Compound & Symmetry & System & Method & Remark & Result & measured \\
\hline
K5LiSb2 & R-3m & Zn substituting for Li, 1 in 4 & r²SCAN+rVV10 & doubtful & substitution energy 1.1 eV & - \\
L10 NbIr & - & Bi_Nb center, 1 in every 16 substituted & DFT (r2SCAN) & - & DOS within ~0.4 eV of EF 0.728 states/eV per atom & - \\
AuCu₄ & Immm & (0 1 0) surface plane, film 3.5 angstroms in thickness & DFT (r2SCAN) & doubtful & workfunction 4.5 eV & - \\
Ti₂Co₃Al₂ & R3m & (112̄0) surface plane, film 4.1 angstroms in thickness & PET-OMat-S (machine-learned potential) & - & surface energy γ 1.7 J m-2 & - \\
Ca₃Zn₄ & C2/m & Li_Zn center (8-fold site), 1 in every 20 substituted & DFT (r2SCAN) & - & unit cell dimension a 5.974 Å; cell parameter along the b axis 19.28 Å; c-axis lattice parameter 4.022 Å; ⟨d⟩ from the doped site to its 2 NNs 2.648 Å; lattice volume change on a per-atom basis 1.122 % & - \\
BaPtBi3 & Pmn21 & - & vdW-DF3-opt2 & - & DOS within ~0.2 eV of EF 0.478 states/eV per atom & - \\
Ba₂SeS₃ & P1 & - & TASK & doubtful & electron band mass 0.27 mₑ & - \\
RbZn2BO3Br2 & R32 & neutral Zn-on-Br antisite, 36-atom cell & hybrid DFT (HSE06) & - & theoretical largest eigenvalue gap in the neighborhood of the Fermi level 2.853 eV; theoretical HOMO-LUMO gap 1.384 eV; M_tot per cell 1 Bohr magnetons; largest on-site spin moment 0.147 Bohr magnetons & undoped RbZn2BO3Br2 (R32): optical gap = 5.79 eV (UV absorption edge) \\
Cu2AlS3 & Cc & - & hybrid DFT (HSE06) & - & DOS within ~0.4 eV of EF 0.390 states/eV per atom & - \\
Nb₄Cr₄CN₃ & Amm2 & Cl_N center (site 2 of 2), 1 in every 6 substituted & DFT (r2SCAN) & - & DOS within ~0.4 eV of EF 0.395 states/eV per atom & - \\
Mg₄Cd₄S₂AsTe₅ & P2 & middle impurity pair & BEEF-vdW & doubtful: it includes the strain energy of another functional's geometry & defect pairing energy (negative when pairing is favourable) 0.009 eV & - \\
ScBiS₂ & C2/c & - & hybrid DFT (HSE06) & - & DOS within ~0.4 eV of EF 0.122 states/eV per atom & - \\
MgZnO2 & P3m1 & - & DFT (r2SCAN) & - & unit cell dimension a 3.260 Å; c-axis lattice parameter 15.42 Å & - \\
Ba₂InO₃F & P4/nmm & (1 0 0) surface plane, film 10.4 angstroms in thickness & DFT (r2SCAN) & - & E_vac − E_CBM 2.2 eV & - \\
MgLaIrGe₂ & I4̄m2 & - & SevenNet-0 (machine-learned potential) & - & bulk elastic modulus 102 GPa & - \\
sinoite (Si₂N₂O) & - & Sb_O center, 25% Sb substitution & evGW0@r²SCAN & - & theoretical largest eigenvalue gap in the neighborhood of the Fermi level 2.313 eV; theoretical HOMO-LUMO gap 2.087 eV & - \\